NaSn (I41/acd): theory against experiment

Formation energy
- experiment: -12 kcal/mol, or -0.26 eV/atom (formation enthalpy, 298 K)
- experiment: -46.02 kJ/mol, or -0.2385 eV/atom (formation enthalpy, 298 K, acid solution calorimetry)
- calculated, DFT (r2SCAN): -0.264 eV/atom

Volume
- experiment: 29.73 Å³/atom (diffraction)
- calculated, DFT (r2SCAN): 29.68 Å³/atom